Simulation summary

compound; symmetry; case; method; remark; result; expt.
ZnCdSc4O8; F-43m, #216; at the lattice parameters of ZnCdIn4O8; HSE06; -; calculated lowest direct bandgap 4.424 eV; -
ordered PtSe1.75Te0.25; Cm, #8; -; PBEsol; -; ΔHf -0.40 eV per atom; -
Zn2PCl; P3m1, #156; (0001)-plane biaxial strain: +0.75%; PBE+D3(BJ); -; "elastic strain energy 0.673 meV atom⁻¹; ⟨σ∥⟩ (tension positive) 1.011 GPa"; -
In2Al2N3Sb; P3m1, #156; -; LDA; -; D(E) averaged from about 0.2 eV below to about 0.2 eV above EF 0.146 states/eV per atom; -
HgF; I4/mmm, #139; -; SevenNet-0+D3(BJ) (machine-learned potential); -; atomic volume 19.1 Å^3/atom; volume = 18.25 Å³/atom (diffraction)
YBi2O4Cl; P4/mmm, #123; (110)-plane biaxial strain: +1.5%; PBEsol; -; "lattice parameter a 3.864 Å; c 8.962 Å; crystallographic density Dx 7.526 g/cc; average distance from each atom to its closest neighbor 2.391 Å; shortest Cl–neighbor distance in the first coordination shell 3.357 Å; longest Cl–neighbour distance in the first coordination sphere 3.864 Å"; unstrained YBi2O4Cl (P4/mmm): a = 3.85, c = 8.884 Å (synchrotron powder XRD)
Ni3Ag3Sn2; Pmm2, #25; (010)-plane biaxial strain: +1%; PBEsol; -; "longest Ni–neighbour distance in the first coordination sphere 2.978 Å; relative change in the (010) interplanar spacing -1.186 %"; -
Sc2YLuO6; Pm; -; MACE-MPA-0 (machine-learned potential); -; lowest optical-branch frequency at the BZ center (negative for an imaginary mode) 86.62 1/cm; -
InSbSe2Te; R3m, #160; -; LDA; -; "single-crystal elastic constant C33 43.82 GPa; single-crystal elastic constant C44 10.15 GPa; Poisson's ratio (Hill) 0.338"; -
GaAl3As4; Cm; +1.5% shear strain between [001] and [010]; GLLB-SC; -; harmonic mean of the directional hole effective masses 0.299 m0; -
PdNiSi2; P21/m; -; PBEsol; -; atomic volume 13.2 Å^3/atom; -
Nb2CoCu; Pm, #6; -; PBEsol; -; average distance from the Nb site to its 7 nearest neighbors 2.647 Å; -
ordered InTe0.5Se0.5; P63mc, #186; -; LDA; without LO-TO splitting; highest phonon wavenumber at q = 0 (without LO–TO splitting) 217 1/cm; -
Hf4TiCN4; R3m, #160; -; PBE; -; "crystallographic density Dx 12.02 g/cc; average distance from each atom to its closest neighbor 2.240 Å; lattice parameter a 3.198 Å; c 38.82 Å; average distance from the Ti site to its 6 nearest neighbors 2.200 Å"; -
LaRh3; R-3m; at 12 GPa; PBEsol; -; "lattice parameter a 5.165 Å; c 25.79 Å; crystallographic density Dx 11.23 g/cc; average distance from each atom to its closest neighbor 2.681 Å"; LaRh3 (PuNi3 type, high-temperature form, R-3m) at ambient pressure: a = 5.326, c = 26.46 Å (X-ray diffraction)
HfSn2SiO8; C2/m, #12; -; MACE-MPA-0 (machine-learned potential); -; lowest optical-branch frequency at the BZ center (negative for an imaginary mode) 100.7 1/cm; -
ordered LaI1.5Br1.5; P-6, #174; -; WC; -; atomic volume 33.8 Å^3/atom; -
RuCoNiSi6; I4mm, #107; under an applied pressure of 6 GPa; optB86b-vdW; -; D(E) averaged from about 0.2 eV below to about 0.2 eV above EF 0.348 states/eV per atom; -
ScNbNi2; Pm, #6; -; PBEsol; -; atomic volume 14.7 Å^3/atom; -
SnZnO2; P4mm, #99; -; PBE+D3(BJ); doubtful; harmonic mean of the directional hole effective masses 1.107 m0; -
Cu2NiF4; Imma, #74; -; PBE+U; -; net magnetization 0.30 μB/atom; -
CrCuTe2; P4/mmm, #123; -; PBEsol; doubtful; "D(E) averaged from about 0.2 eV below to about 0.2 eV above EF 0.538 states/eV per atom; mean Fermi speed 6.299 10⁵ m/s"; -
YAl5N6; P3m1, #156; (11-20)-plane biaxial strain: +4.5%; PET-OMat-S+D3(BJ) (machine-learned potential); -; "elastic strain energy 49.79 meV atom⁻¹; ⟨σ∥⟩ (tension positive) 14.95 GPa"; -
ordered MoS1.5Se0.5; P-6m2, #187; P-6m2-type order, 15% pairs of dissimilar atoms; PET-MAD-S 1.6+D3(BJ) (machine-learned potential); -; energy per atom referenced to the P3m1 atomic arrangement -0.242 meV atom⁻¹; -